Computed values

Al2PAs [R3m], +2.25% biaxial strain in the (11-20) plane, other dimensions held by DFT (PBEsol) -> wavenumber of the lowest-lying optical phonon at the Brillouin zone centre (negative if imaginary) 90.64 cm⁻¹
2H-tungsten(IV) selenide [P6_3/mmc] by PBE+D3(BJ) -> bulk modulus 58 GPa [experimental value: bulk modulus = 72 GPa]
Sn2SbAuTe5 [P3m1] by PET-OMAD-S (machine-learned potential) -> ΔH_f -0.16 eV atom⁻¹
ordered GaTe0.25Se0.75 [P3m1] by DFT (PBEsol) (remark: doubtful: it includes the strain energy of another functional's geometry) -> ΔH_f -0.48 eV atom⁻¹
AlBNSb [P-6m2] by PET-OMAD-S+D3(BJ) (machine-learned potential) -> ΔH_f 0.32 eV atom⁻¹
paraelectric lithium metaniobate [R-3c] by vdW-DF-cx (remark: doubtful: it includes the strain energy of another functional's geometry) -> ΔH_f -2.73 eV atom⁻¹ [experimental value: LiNbO3 (R3c): formation enthalpy = -1338 kJ/mol, or -2.774 eV/atom]
HgRh2Ag4Si [R3m] by PET-OMAD-S (machine-learned potential) -> ΔH_f 0.00 eV atom⁻¹
ZrBa2GeO6 [Amm2] by DFT (PBEsol) -> mass density 6.553 g/cc, average nearest-neighbour interatomic distance 2.088 angstrom, unit-cell edge length a 7.831 angstrom, length of lattice vector b 5.868 angstrom, unit-cell edge length c 5.894 angstrom, average distance from the Ba site to its 5 nearest neighbors 2.794 angstrom
YInGa2O6 [Cm], +2.4% uniaxial strain along [100] by DFT (PBE) -> unit-cell edge length a 12.69 angstrom, length of lattice vector b 3.356 angstrom, unit-cell edge length c 6.110 angstrom, mass density 5.646 g/cc, average nearest-neighbour interatomic distance 1.977 angstrom, shortest Ga–neighbor distance in the first coordination shell 1.861 angstrom
Na3As-type trilithium phosphide, ε_biax = +3% in the (0001) plane by CHGNet 0.3.0 (machine-learned potential) -> wavenumber of the lowest-lying optical phonon at the Brillouin zone centre (negative if imaginary) 124.1 cm⁻¹
hcp metallic rhodium [P6_3/mmc], ε_[11-20] = +1.6%, uniaxial by GFN1-xTB (tight binding) -> energy relative to the unstrained structure 1.763 meV atom⁻¹, uniaxial stress (+ tensile, − compressive) 2.303 GPa
rutile-type zirconium oxide [P4_2/mnm], ε_biax = -2.4% in the (100) plane by rigid-ion Morse (force field) -> average volume per atom 12.6 A^3/atom [experimental value: unstrained ZrO2 (P21/c): volume = 11.73 Å³/atom (298 K, diffraction)]
elemental sulfur [Pm-3m] by rSCAN -> DOS within ~0.2 eV of E_F 0.438 states/eV per atom
wurtzite-derived magnesium germanium nitride, ε_[010] = +1%, uniaxial by HSE06@PBE -> calculated smallest valence-to-conduction band gap at the same k-point 4.044 eV [experimental value: MgGeN2 (Pna21): band gap = 4.28 eV (film, optical transmittance)]
Ga2In2As3Sb [Pm], ε_biax = +3% in the (001) plane by DFT (PBEsol) -> average volume per atom 27.9 A^3/atom
NbTa5N3 [Cm], ε_biax = +1% in the (001) plane by r2SCAN meta-GGA -> DOS within ~0.2 eV of E_F 0.335 states/eV per atom, energy relative to the unstrained structure 3.572 meV atom⁻¹, mean in-plane normal stress in the tension-positive convention 4.659 GPa
Co6Zr7 [R-3m] by DFT (PBE) -> DOS within ~0.4 eV of E_F 1.038 states/eV per atom
GaBN2 [R3m] by HSE03 -> calculated smallest valence-to-conduction band gap at the same k-point 4.499 eV
Mo2Nb [Fmmm] by DFT (PBE) -> unit-cell edge length a 3.203 angstrom, length of lattice vector b 4.562 angstrom, unit-cell edge length c 13.54 angstrom, mass density 9.562 g/cc, average nearest-neighbour interatomic distance 2.730 angstrom
MoW2Nb2 [I4/mmm], ε_biax = +1.5% in the (001) plane by DFT (PBE) -> DOS within ~0.2 eV of E_F 0.549 states/eV per atom, energy relative to the unstrained structure 10.91 meV atom⁻¹, mean in-plane normal stress in the tension-positive convention 6.548 GPa
pyrochlore ytterbium dititanate, ε_biax = +4.5% in the (001) plane by DFT (PBEsol) -> mass density 7.053 g/cc, average nearest-neighbour interatomic distance 2.035 angstrom, shortest Ti–neighbor distance in the first coordination shell 1.967 angstrom, maximum first-shell Ti–neighbour separation r_max 1.997 angstrom, (001) out-of-plane strain -2.861 % [experimental value: unstrained Yb2Ti2O7 (Fd-3m): density = 7310 kg/m³]
cubic vanadium(II) oxide by DFT (PBEsol) -> average volume per atom 9.2 A^3/atom [experimental value: volume = 8.74 Å³/atom (diffraction)]
PtPd2Ni [Pmm2] by PET-OMat-S (machine-learned potential) -> bulk modulus 185 GPa
HfGeSi4N8 [Pm], ε_biax = +2.4% in the (001) plane by HSE06@PBE -> calculated smallest valence-to-conduction band gap at the same k-point 4.409 eV
Ga2Pt2HfSr [Imm2], pressure: 0.5 GPa by r2SCAN meta-GGA -> average volume per atom 20.1 A^3/atom
CaIrO3 [Cmcm], +0.8% biaxial strain in the (001) plane by DFT (PBE) -> DOS within ~0.2 eV of E_F 0.675 states/eV per atom, highest spin moment of any atom 0.000 μB
SbVC2, ultrathin sheet, under an in-plane biaxial strain of +2.4% by HSE06 hybrid DFT -> calculated smallest valence-to-conduction band gap at the same k-point 1.725 eV
ordered W0.75Mo0.25 [P2/m], ε_biax = -0.8% in the (100) plane by PET-OMAD-S (machine-learned potential) -> average volume per atom 15.5 A^3/atom
GeSi2C2 [R3m] by DFT-LDA -> ΔH_f 0.64 eV atom⁻¹
Cd2Bi2S4IBr [Cm], +2.4% biaxial strain in the (001) plane by r2SCAN meta-GGA -> unit-cell edge length a 13.57 angstrom, length of lattice vector b 4.169 angstrom, unit-cell edge length c 9.617 angstrom, mass density 5.977 g/cc, average nearest-neighbour interatomic distance 2.651 angstrom, shortest Cd–neighbor distance in the first coordination shell 2.569 angstrom
InCo4Fe2Sb [R-3m], +6.75% shear deformation between [11-20] and [1-100] by DFT (PBE) (remark: doubtful) -> DOS within ~0.2 eV of E_F 0.709 states/eV per atom, spin polarisation in the vicinity of the Fermi level -49.53 %
Bi3Te2O [P-3m1] by PBE+D4 -> DOS within ~0.4 eV of E_F 0.338 states/eV per atom